Calculated properties

When intermetallic HfBe₇ (P-6m2, #187) is calculated with DFT (PBEsol), the theoretical energy band gap is 0.00 eV.
We ran GLLB-SC on BaHgO2 (R-3m) and found that its theoretical energy band gap is 4.55 eV.
We ran mBJ on carborundum (P3m1, #156) (P = 7.5 GPa) and found that its theoretical energy band gap is 2.70 eV. As measured, SiC (phase not stated) at ambient pressure has a band gap of 2.3 eV (298 K, one of two polymorphs).
We ran HSE06@PBE on lithium platinum chloride (Li₂PtCl₆) (Fm-3m, #225) and found that its theoretical energy band gap is 2.92 eV.
When zinc-blende GaP (F-43m) is calculated with PBE0@PBE, the theoretical energy band gap is 2.90 eV. When it is measured, the band gap is 2.25 eV (p-type).
We ran DFT (PBE) on GaScN2 (P3m1) and found that its theoretical energy band gap is 2.22 eV.
We ran r²SCAN+SOC on hafnium titanium tungsten carbide (HfTiWC₂) (R3m, #160) (at the lattice parameters of HfVWC₂) and found that its theoretical energy band gap is 0.00 eV.
When antifluorite Li2S (Fm-3m) (+3% biaxial strain in the (110) plane, other dimensions held) is calculated with HSE06@PBE, the theoretical energy band gap is 4.26 eV.
When gallium aluminum nitride (GaAl₂N₃) (I-4m2, #119) is calculated with GLLB-SC, the theoretical energy band gap is 5.09 eV. As measured, GaAl2N3 (alloy, P63mc) has a band gap of 4.87 eV (film, optical transmittance and reflectance).
We ran PBE0@PBE on sphalerite zinc(II) selenide and found that its theoretical energy band gap is 3.10 eV. Experiment gives ZnSe (F-43m) a band gap of 2.8 eV (0 K).
We ran r2SCAN meta-GGA on RbO3Cl (R3m) and found that its theoretical energy band gap is 5.73 eV.
We ran HSE06@PBE on Na3AgBr4 (Pm-3m) and found that its theoretical energy band gap is 2.61 eV.
When zinc blende aluminium arsenide (F-43m, #216) (ε_[001] = +4.5%, uniaxial) is calculated with PBE0, the theoretical energy band gap is 2.62 eV. When unstrained AlAs (F-43m) is measured, the band gap is 2.17 eV (300 K).
When GaAlN2 (P4/mmm) is calculated with DFT-LDA, the theoretical energy band gap is 1.06 eV.
We ran GW (G₀W₀@PBE) on anatase TiO2 (I41/amd) and found that its theoretical energy band gap is 3.58 eV. In the lab, it shows a band gap of 3.2 eV (anatase).
We ran DFT (PBEsol) on CsCl-type RuGa (P = 4.5 GPa) and found that its theoretical energy band gap is 0.00 eV.
When TaMoN2 (Pmm2) is calculated with DFT (PBE), the theoretical energy band gap is 0.00 eV.
When caesium auride (Pm-3m, #221) (P = 1.5 GPa) is calculated with PBE0, the theoretical energy band gap is 1.63 eV. Measurements on CsAu (Pm-3m) at ambient pressure find a band gap of 2.5 eV.
We ran HSE06@PBE on 2H-tin(IV) sulfide and found that its theoretical energy band gap is 2.04 eV. Measurements on it find a band gap of 2.14 eV (300 K, optical absorption).
When AlSb (F-43m) is calculated with GW (G₀W₀@PBE), the theoretical energy band gap is 1.70 eV. As measured, AlSb (F-43m) has a band gap of 1.62 eV (cubic, 298 K).
We ran WC on rock salt germanium(II) sulfide and found that its theoretical energy band gap is 0.00 eV. As measured, GeS (Pnma) has a band gap of 1.59 eV (single crystal, room-temperature absorption).
When SnSiO₄ (I-4, #82) is calculated with HSE03, the theoretical energy band gap is 4.78 eV.
We ran DFT-LDA on antifluorite Na2S (Fm-3m) (at 6 GPa) and found that its theoretical energy band gap is 2.81 eV.
When intermetallic Pd₂AgSn (P-6m2, #187) is calculated with r2SCAN meta-GGA, the theoretical energy band gap is 0.00 eV.
We ran revPBE on rock-salt KBr (Fm-3m) and found that its theoretical energy band gap is 4.67 eV. Experimentally, it has a band gap of 7.5 eV.
When tantalum ruthenium antimonide (TaRuSb) (F-43m, #216) is calculated with HSE06 hybrid DFT, the theoretical energy band gap is 1.32 eV.
We ran DFT (PBE) on fluorite-type barium difluoride and found that its theoretical energy band gap is 6.94 eV. In the lab, BaF2 (Fm-3m) shows a band gap of 10.5 eV.
We ran vdW-DF2 on hafnium tantalum silicide (HfTaSi) (Ima2, #46) and found that its theoretical energy band gap is 0.00 eV.
When strontium magnesium antimonide (SrMg₂Sb₂) (P-3m1, #164) is calculated with GW (G₀W₀@PBE), the theoretical energy band gap is 1.54 eV.
We ran DFT-LDA on AlCo2Ag (P4/mmm) and found that its theoretical energy band gap is 0.00 eV.
We ran rSCAN on Al2AsSb (P-4m2) (+2% biaxial strain in the (001) plane, other dimensions held) and found that its theoretical energy band gap is 1.00 eV.
When rutile osmium(IV) oxide (+3% (001) biaxial strain) is calculated with revPBE, the theoretical energy band gap is 0.00 eV.